Calculated properties

## rhombohedral ZnMgO2 (space group R-3m)
ensemble Monte Carlo (on r2SCAN's valleys corrected by HSE06) results
remark: still rising where the simulation ends
electron peak velocity v_peak: 2.58 10⁷ cm/s

## PtSe2 (space group P63/m)
HSE06 hybrid DFT results
mean atomic volume: 21.7 Å³ per atom
measured: PtSe2 (P-3m1): volume = 20.18 Å³/atom (diffraction)

## rhombohedral antimony selenide
r2SCAN+rVV10 results
mean atomic volume: 27.2 Å³ per atom
measured: Sb2Se3 (Pnma): volume = 27.09 Å³/atom (diffraction)

## rhombohedral ScAuO2 (space group R-3m), temperature: 300
r2SCAN meta-GGA results
max. principal κ_L (300 K, BTE, r2SCAN): 21.51 W/(m·K)
direction-averaged phonon thermal conductivity of the isotopically pure crystal at 300 K from the Boltzmann transport equation with r2SCAN: 17.49 W/(m·K)
four-phonon contribution to the total scattering rate of heat-carrying phonons at 300 K (BTE, r2SCAN): 13.7 %
cutoff MFP giving half of the total lattice thermal conductivity at 300 K by the BTE with the r2SCAN meta-GGA: 43.7 nm
r2SCAN phonon thermal conductivity in the a direction at 300 K from Boltzmann transport theory: 15.47 W/(m·K)
lattice contribution to the thermal conductivity along b at 300 K (Boltzmann transport, r2SCAN meta-GGA): 15.47 W/(m·K)

## tetragonal In2HgTe4 (space group P-42c), (201) face
r2SCAN+rVV10 results
remark: perhaps lowered by a distortion
surface energy per unit area: 0.47 J/m^2

## tetragonal PaC2 (protactinium dicarbide) (space group I4/mmm)
r2SCAN, Reuss's bound at 300 K results
B_R (300 K, r2SCAN): 175.5 GPa

## CdSb2 (space group I4122), (211) surface
r2SCAN+rVV10 results
surface energy per unit area: 0.49 J/m^2

## triclinic MoLiO2 (space group P-1), temperature: 900, bands: hse06, carriers: holes, doping: 19
phonons at Γ and the response to a field (r2SCAN) results
static dielectric constant used in AMSET: 19.9
effective polar optical phonon energy: 62 meV

## Cs2WSe4 (space group Pnma)
r2SCAN+rVV10 results
mean atomic volume: 36.1 Å³ per atom

## trigonal Mo4Zr4Ge3C5 (space group P-3m1)
isotropic Eliashberg theory in r2SCAN results
isotropic Eliashberg T_c (r2SCAN): 7.7 K

## tetragonal BeCu3Te4 (space group I-42m), spin-orbit: if heavy
the bands' velocities (r2SCAN, with PBEsol's spin-orbit correction) results
unscreened plasma frequency ω_p from the r²SCAN functional: 3.35 eV

## orthorhombic ZnCd2Se2S (space group Cmc2_1)
HSEsol results
electronic part of the relative permittivity (ε_el): 5.82
frequency of the lowest Γ-point optical mode: 43 cm-1
highest optical phonon frequency for q → 0 including the nonanalytic term: 323 cm-1

## ScTiNbB6 (space group P6mm)
r2SCAN meta-GGA results
unscreened plasma frequency ω_p from the r²SCAN functional: 3.65 eV
r2SCAN resistivity of a square wire of width 8 nm at 300 K: 30.5 uOhm cm
phonon contribution to the resistivity at 77 K (Ziman formula, r2SCAN meta-GGA): 0.44 uOhm cm
Drude relaxation time at 300 K (r2SCAN): 33.6 fs
r2SCAN relative temperature coefficient of the electron-phonon resistivity, d(ln ρ)/dT, at 300 K: 0.533 % per K
ratio of the largest to the smallest principal resistivity calculated with r2SCAN: 1.57

## monoclinic VNbP4 (space group Cm)
r2SCAN meta-GGA results
net magnetic moment μ: 0.00 μB/atom

## LaPt2B2C (space group I4/mmm)
r2SCAN meta-GGA results
crystal density: 11.53 g/cm³
decomposition energy ΔE_d (compound minus competing phases): 20 meV per atom
cohesive energy per atom: 6.60 eV atom⁻¹
electronic density of states at the Fermi level N(E_F): 0.34 per eV per atom

## tetragonal Mo2LaSi2C (space group P4/mmm)
time-dependent r2SCAN results
energy of the dominant peak in the electron energy-loss spectrum from time-dependent DFT: 19.6 eV